First-principles data

Q: What does CHGNet 0.3.0 (machine-learned potential) give for hexagonal PbTe (lead monotelluride) [No. 194] ((0001) in-plane biaxial strain of -1.5%)?
A: The lowest q = 0 optical phonon frequency ν_opt (minus sign if imaginary) is 15.54 1/cm.

Q: What does PET-OMat-S+D3(BJ) (machine-learned potential) give for trigonal Al8Se5S3 [No. 156]?
A: The atomic volume is 23.3 Å³ per atom.

Task: estimate the PBE result for Pt7Au [Fm-3m] (on the lattice of Pt7Cu).
Answer: avg. NN distance rNN 2.778 Å and mean distance between the gold site and the 12 closest atoms 2.778 Å

Q: What does r²SCAN+D3(BJ) give for cubic BN (boron nitride) [No. 216]?
A: The atomic volume is 5.8 Å³ per atom.
In experiments on it, the volume is 5.91 Å³/atom (diffraction).